CrB-type ScGa by GGA-PBEsol => calculated bandgap 0.00 eV
Ga2Al2AsBi3 (P3m1) by PET-OMat-S (machine-learned potential) => lowest zone-center optical phonon frequency (negative if imaginary) 27.46 cm^-1
CaZn2SeO6 (R3) by MACE-MPA-0+D3(BJ) (machine-learned potential) => lowest zone-center optical phonon frequency (negative if imaginary) 98.07 cm^-1
HfZr2Cu (P4/mmm) by r²SCAN+SOC => electronic density of states near the Fermi level (within about 0.4 eV) 0.847 states/eV per atom
SrZnAsF (P4/nmm), lattice fixed to that of BaZnAsF by HSE06@PBE => calculated bandgap 1.35 eV
GaAl2PAs2 (I-4m2), +2% [001] uniaxial strain by vdW-DF3-opt1 => mean atomic volume 22.2 Å3/atom
Ga2NSb (Pmc21), +1.2% [100] uniaxial strain by r²SCAN+SOC => electronic density of states near the Fermi level (within about 0.2 eV) 0.152 states/eV per atom
ErZnAsO (R-3m) by SevenNet-0 (machine-learned potential) => mean atomic volume 17.4 Å3/atom
NiAu (P4/nmm), 4 GPa by rMS-RPBEl => magnetic moment per atom 0.31 Bohr magnetons per atom
ordered In0.25Al0.75As (I-42m) by PET-OMat-S (machine-learned potential) => mean atomic volume 24.9 Å3/atom
Ruddlesden–Popper cesium tetrachlorocadmate (I4/mmm) by HSE06 hybrid DFT => unit-cell edge length a 5.334 angstrom, unit-cell parameter c 17.02 angstrom, mass per unit volume 3.567 g/cm3, nearest-neighbor distance averaged over all atoms 2.877 angstrom; vs experiment: a = 5.26, c = 16.88 Å (diffraction)
Ba2CN2BrCl (Cm) by r2SCAN meta-GGA => static εr 7.8
Zr3SSe5 (P3m1) by DFT-LDA => lowest zone-center optical phonon frequency (negative if imaginary) 23.14 cm^-1
AgBrCl (P21/m), +2% [010] uniaxial strain by vdW-DF-C09 => mean atomic volume 24.6 Å3/atom
Zr4AsC2S (P-6m2) by r2SCAN meta-GGA => basal-plane resistivity due to electron-phonon scattering at 300 K 24.57 micro-ohm cm, phonon-limited electrical resistivity ρc at 300 K 87.15 micro-ohm cm, electron-phonon mass enhancement parameter λ 0.384, 300 K electron mean free path 5.963 nm
3R-molybdenum ditelluride (R3m), biaxially strained by +1.5% in the (0001) plane by rev-vdW-DF2 => energy relative to the unstrained structure 4.923 meV/atom, avg. in-plane stress (+ = tension) 2.055 GPa